DFT results

Within r²SCAN+rVV10, orthorhombic palladium(IV) fluoride in Cmce is found to have a formation energy of -1.31 eV per atom. tetragonal CdLa2Sb4 in P-4m2 was studied in r2SCAN, where its shear modulus equals 28 GPa and its Young's modulus equals 73 GPa. Eu2NiBeSi2 in P-6m2 was studied in r2SCAN, where its formation energy equals -0.50 eV per atom. NaNO2 in Imm2 was studied in PBE, where its volume equals 14.1 Å³ per atom. Experimentally, it has a volume of 13.00 Å³/atom (30 K, diffraction).